DFT results

1. 18H-carborundum (P3m1), (11-20) in-plane biaxial strain of -1%: DFT-PBEsol volume 10.2 Å³/atom [measured: unstrained SiC (R3m): volume 10.36 Å³/atom (diffraction)]
2. SnSi3C4 (P-43m), -3.6% uniaxial strain parallel to [111]: DFT-r2SCAN volume 11.3 Å³/atom
3. InGa3AlN5 (R3m): DFT-PBE volume 12.4 Å³/atom
4. Ni2InSn (Fm-3m): DFT-PBEsol density 9.653 g/cm³, mean distance to the nearest neighbour 2.696 Å, lattice constant a 6.227 Å, mean distance from the In site to its 8 nearest neighbours 2.696 Å
5. SiSn (Pmma): MACE-MPA-0 (machine-learned potential) (remark: without LO-TO splitting) highest zone-center phonon 384 cm-1
6. ZrNbF6 (Fm-3m): DFT-PBE volume 18.3 Å³/atom
7. ZnCdO2 (P4/mmm), pressure: 3 GPa: PET-OMat-S (machine-learned potential) volume 11.9 Å³/atom
8. theta-aluminum(III) oxide (C2/m): DFT (LDA) volume 9.1 Å³/atom [measured: volume 9.37 Å³/atom (diffraction)]